Calculated properties

Formula & Space group & System & experimental value & Functional & Remark & Average volume per atom [A^3/atom] \\
\hline
cubic Na3Sb & Fm-3m & -0.5% uniaxial strain along [001] & unstrained Na3Sb (P63/mmc): volume 29.48 Å³/atom (diffraction) & revM06 & - & 25.4 \\
Pt1 Rb2 & Fm-3m, cubic & - & - & LAK & - & 42.5 \\
iron monoaluminide & Pm-3m, cubic & - & volume 12.32 Å³/atom (diffraction) & HISS & doubtful: this method may have relaxed the cell to another structure than the given one & 13.3 \\
Ag1 Ba1 Bi1 Sr1 & F-43m, cubic & - & - & LC-ωPBE+SOC & - & 34.5 \\
Ni4Sn5Ge3 & P-43m & - & - & HISS & - & 17.9 \\
lead metastannate & R-3, rhombohedral & P = 3 GPa & PbSnO3 (Fd-3m) at ambient pressure: volume 15.39 Å³/atom (diffraction) & PET-OMAD-S (machine-learned potential) & - & 15.2 \\
In2 Te1 & Cmcm, orthorhombic & (100) in-plane biaxial strain of -2% & - & HISS+SOC & - & 29.8 \\
Cu1 Mo1 Nb1 Zr1 & F-43m, cubic & - & - & DFT-r2SCAN & - & 16.9 \\
NbMoSiGe & Pmm2 & - & - & PET-OMAD-S (machine-learned potential) & - & 15.7 \\
BaCaAu2 & P4/mmm & - & - & PET-OMat-S (machine-learned potential) & - & 28.4 \\
ordered Cs0.5Rb0.5ZnBi & P4mm, tetragonal & - & - & HISS+SOC & - & 35.2 \\
ScZnPO & P4/nmm & - & - & DFT-r2SCAN & - & 14.7 \\
ScAl3N4 & P3m1 & -1% biaxial strain in the (0001) plane & - & DFT (LDA) & - & 11.0 \\
As1 In3 Sb2 & I-4m2, tetragonal & - & - & PET-MAD-S 1.6 (machine-learned potential) & - & 32.7 \\
Si1 W2 & I4/mcm, tetragonal & - & - & SevenNet-l3i5 (machine-learned potential) & - & 14.7 \\
GaAlNP & P3m1 & -0.75% uniaxial strain along [11-20] & - & rSCAN & doubtful: the cell isn't fully relaxed & 15.1 \\
ordered AgSe0.5S0.5 & Cm, monoclinic & - & - & DFT-r2SCAN & - & 20.7 \\
Hf1 Mg1 N2 & I4_1/amd, tetragonal & - & - & LAK & - & 11.2 \\
O2 S1 W1 & Cmmm, orthorhombic & - & - & DFT-PBEsol & - & 18.2 \\
rubidium hydrosulfide & I4mm, tetragonal & - & - & PBE0 & - & 29.6 \\
Mg3 Se4 Sn1 & I-42m, tetragonal & - & - & PET-OMAD-S (machine-learned potential) & - & 28.7 \\
Hg3 S1 Se2 & P3m1, trigonal & -1.6% axial strain in the [11-20] direction & - & DFT (LDA) & - & 26.9 \\
BaLaCuSe4 & I4mm & - & - & DFT (LDA) & - & 23.7 \\
LaTi2CoPd & I4mm & - & - & DFT-r2SCAN & - & 19.1 \\